We ran DFT-r2SCAN on Nb3TiSi2Sn2 [P-6m2, #187] and found that its density ρ is 6.757 g/cm³, its average nearest-neighbor distance is 2.593 angstrom, its a-axis length is 3.630 angstrom and its unit-cell parameter c is 26.71 angstrom.
When NaHF2 [R-3m] is calculated with DFT-PBEsol, the density ρ is 2.128 g/cm³, the average nearest-neighbor distance is 1.438 angstrom, the a-axis length is 3.488 angstrom, the unit-cell parameter c is 13.78 angstrom and the mean Na-site bond distance (CN = 6) is 2.320 angstrom. Experimentally, it has a density of 2.14 g/cm³ and a = 3.468, c = 13.76 Å (298 K, X-ray powder diffraction with a tungsten internal standard).
We ran DFT-r2SCAN on Cd3Hg3TeS3Se2 [Cm, #8] and found that its density ρ is 6.459 g/cm³, its average nearest-neighbor distance is 2.603 angstrom, its a-axis length is 18.71 angstrom, its cell length b is 4.321 angstrom, its unit-cell parameter c is 8.628 angstrom and its β angle of the conventional unit cell is 103.3 °.
We ran r2SCAN+D3(BJ) on SiTe [Imma, #74] and found that its density ρ is 4.163 g/cm³, its average nearest-neighbor distance is 2.451 angstrom, its a-axis length is 3.823 angstrom, its cell length b is 4.063 angstrom, its unit-cell parameter c is 15.99 angstrom and its mean Te-site bond distance (CN = 2) is 2.523 angstrom.
We ran DFT-r2SCAN on Ni3Ir2Si5 [C2/m, #12] and found that its density ρ is 9.396 g/cm³, its average nearest-neighbor distance is 2.317 angstrom, its a-axis length is 13.29 angstrom, its cell length b is 3.622 angstrom, its unit-cell parameter c is 5.337 angstrom and its β angle of the conventional unit cell is 105.3 °.
We ran DFT-r2SCAN on NbCoNi2Si5 [Imm2] and found that its density ρ is 5.553 g/cm³, its average nearest-neighbor distance is 2.337 angstrom, its a-axis length is 3.840 angstrom, its cell length b is 3.847 angstrom, its unit-cell parameter c is 16.58 angstrom and its mean Nb-site bond distance (CN = 10) is 2.614 angstrom.
We ran DFT-r2SCAN on TaTi2 [P63/mmc, #194] and found that its density ρ is 8.920 g/cm³, its average nearest-neighbor distance is 2.715 angstrom, its a-axis length is 5.295 angstrom, its unit-cell parameter c is 8.486 angstrom and its mean Ti-site bond distance (CN = 6) is 2.651 angstrom.
When Pt3Cu5 [I-4m2] is calculated with DFT-r2SCAN, the density ρ is 14.35 g/cm³, the average nearest-neighbor distance is 2.602 angstrom, the a-axis length is 3.722 angstrom, the unit-cell parameter c is 15.09 angstrom and the mean Cu-site bond distance (CN = 12) is 2.638 angstrom.